According to DFT (PBEsol), Zn substituting for In in Zr2InN (P63/mmc) (1 in 8) has a lattice constant a of 3.266 Å, a c-axis lattice parameter of 14.68 Å, a mean dopant–neighbour distance over the 12 closest atoms of 3.158 Å and a volume change per atom of -0.665 %.
According to SevenNet-0 (machine-learned potential), Ag4BC3 (P-6m2) has a mean atomic volume of 14.5 Å3/atom.
According to DFT (PBE), η-diiron carbide(001) (5.6 Å thick) has a work function φ of 4.15 eV.
At the HSE06@PBE level, SrAgSeF(100) (P4/nmm) (10.5 Å thick) shows a calculated direct band gap of 1.561 eV.
According to DFT (PBE), the (11-20) surface of Li3ZnSn (R3m) (9.1 Å film) has a density of states N(E) averaged over approximately EF ± 0.2 eV of 0.260 states/eV per atom.
At the PET-OMat-S (machine-learned potential) level, cobalt antimony sulfide (CoSbS) (P213) shows a mean atomic volume of 16.6 Å3/atom. Experimentally, CoSbS (Pmn21) has a volume of 17.15 Å³/atom (diffraction).
According to rev-vdW-DF2, a sheet of Sn2SSe (Pmc21) (1 layer) has a calculated Eg of 1.20 eV.
According to rVV10, ordered PtS0.4Se1.6 (P1) has a lattice constant a of 3.783 Å, a unit-cell edge length b of 5.146 Å and a c-axis lattice parameter of 16.49 Å.
At the DFT (PBE) level, Pt2GeSi (Pmn21) shows a density of states N(E) averaged over approximately EF ± 0.2 eV of 0.234 states/eV per atom.
At the HSE06@PBE level, the point defect V_O^{0} (site 3 of 4) in ordered Mg0.75Zn0.25O (Pm) (cell size N_atoms = 32) shows a calculated widest band gap in the vicinity of the Fermi level of 2.574 eV and a calculated energy of the lowest unoccupied state relative to the highest occupied state of 2.574 eV.
At the PET-OMat-S+D3(BJ) (machine-learned potential) level, Cs5Sr2Sb3 (I4/mmm) shows an elastic stiffness constant C44 of 7.91 GPa, a Hill-averaged Poisson ratio of 0.272, an aggregate compressional wave velocity VP of 2.553 km/s, a polycrystalline shear wave velocity of 1.428 km/s and a θD from elastic constants of 130.4 K.
According to DFT (PBEsol), the point defect v_V^{0} in TaVN2 (P-6m2) (cell size N_atoms = 36) has a density of states N(E) averaged over approximately EF ± 0.4 eV of 0.285 states/eV per atom.